{"formula": "orthorhombic ZnSiP2", "sg": "Pna21, no. 33", "xc": "PET-MAD-S 1.6 (machine-learned potential)", "lowest zone-centre optic mode frequency (negative when imaginary) [1/cm]": 86.16}
{"formula": "orthorhombic TaRu", "sg": "Cmmm, no. 65", "xc": "r2SCAN+SOC", "volume [Å^3/atom]": 15.7, "measured": "TaRu (P4/mmm): volume 15.96 Å³/atom (diffraction)"}
{"formula": "t-LaNbO4", "case": "ε_[001] = -1.5%, uniaxial", "xc": "evGW0@PBEsol", "theoretical band-gap energy [eV]": 6.48, "measured": "unstrained LaNbO4 (monoclinic fergusonite, C2/c): band gap 4.35 eV (powder, UV-vis diffuse reflectance)"}
{"formula": "hexagonal La2Ni3Ge", "sg": "P-6m2, no. 187", "case": "-1% biaxial strain parallel to (0001)", "xc": "GGA-PBEsol", "lowest zone-centre optic mode frequency (negative when imaginary) [1/cm]": 75.86}
{"formula": "LaHfTaO6", "sg": "P42nm", "xc": "r2SCAN+D3(BJ)-ATM", "lowest zone-centre optic mode frequency (negative when imaginary) [1/cm]": -45.91, "relative permittivity ε_r (electronic contribution, averaged over directions)": 4.510, "directionally averaged long-wavelength refractive index": 2.124, "linear birefringence (e-ray index minus o-ray index)": 0.054}
{"formula": "CaPdNiP2", "sg": "I-4m2", "case": "+2.4% uniaxial strain along [001]", "xc": "GGA-PBEsol", "remark": "without LO-TO splitting", "highest optical phonon frequency at Γ [1/cm]": 387}
{"formula": "tetragonal Li2AgPS4", "sg": "I-42m, no. 121", "xc": "r2SCAN+D4", "static k value": 7.3}
{"formula": "cubic Mn2OsSn", "sg": "F-43m, no. 216", "xc": "HSE06", "remark": "without LO-TO splitting", "highest optical phonon frequency at Γ [1/cm]": 235}
{"formula": "cubic ScZrCo4", "sg": "F-43m, no. 216", "xc": "PET-OMat-S (machine-learned potential)", "formation energy [eV atom⁻¹]": -0.34}
{"formula": "tetragonal YNiHgGe2", "sg": "I-4m2, no. 119", "xc": "WC", "volume [Å^3/atom]": 18.2}
{"formula": "cubic Cu3Ti", "sg": "Fm-3m, no. 225", "xc": "EAM (force field)", "c11 [GPa]": 102.3, "c12 [GPa]": 107.0, "c44 [GPa]": 77.89}
{"formula": "monoclinic FeNi5", "sg": "P2/m, no. 10", "xc": "HSE12", "density of electronic states g(E) within roughly 0.4 eV on either side of the Fermi level [states/eV per atom]": 0.228, "spin polarization around the Fermi energy [%]": -15.96, "largest local magnetic moment (spin contribution) [μ_B]": 3.618}
{"formula": "monoclinic HgPbSe2", "sg": "Cm, no. 8", "case": "at p = 4 GPa", "xc": "mBJ", "theoretical minimum direct band gap [eV]": 1.259}
{"formula": "orthorhombic CaCo2SiGe", "sg": "Fmm2, no. 42", "xc": "HSE06", "theoretical band-gap energy [eV]": 0.00}
{"formula": "LiSbAs2", "sg": "I-42d", "xc": "r²SCAN", "remark": "doubtful", "conduction-band effective mass [m_e]": 0.52}
{"formula": "tetragonal TiNb3", "sg": "P4/mmm, no. 123", "xc": "r²SCAN", "Debye characteristic temperature from elastic data [K]": 269.2, "measured": "Ti0.25Nb0.75 (alloy, Im-3m): Debye temperature 254 K (calorimetric, low-temperature specific heat)"}
{"formula": "hexagonal Ba2Zn2SiGe", "sg": "P-6m2, no. 187", "xc": "r2SCAN+SOC", "volume [Å^3/atom]": 27.3}
{"formula": "IrPd7", "sg": "Fm-3m", "xc": "PET-MAD-S 1.6 (machine-learned potential)", "B_0 [GPa]": 209}
{"formula": "L12 Fe3Al", "xc": "r²SCAN", "volume [Å^3/atom]": 12.1}
{"formula": "CaYS2", "sg": "R-3m", "xc": "SCAN", "remark": "doubtful: it includes the strain energy of another functional's geometry", "formation energy [eV atom⁻¹]": -2.39}
{"formula": "SrMg2Zr2O7", "sg": "Imm2", "xc": "r²SCAN", "remark": "without LO-TO splitting", "highest optical phonon frequency at Γ [1/cm]": 776}
{"formula": "Pd6CuAu2Zn3", "sg": "Cmmm", "case": "at 20 GPa", "xc": "r2SCAN+SOC", "volume [Å^3/atom]": 13.3}
{"formula": "stannite-type Cu2ZnSnSe4", "case": "-1% biaxial strain parallel to (110)", "xc": "GGA-PBEsol", "ΔE vs. the undeformed cell [meV atom⁻¹]": 1.573, "average in-plane normal stress (+ tensile, − compressive) [GPa]": -1.117}
{"formula": "monoclinic RaN2", "sg": "C2/c, no. 15", "xc": "HSE06", "remark": "without LO-TO splitting", "highest optical phonon frequency at Γ [1/cm]": 1661}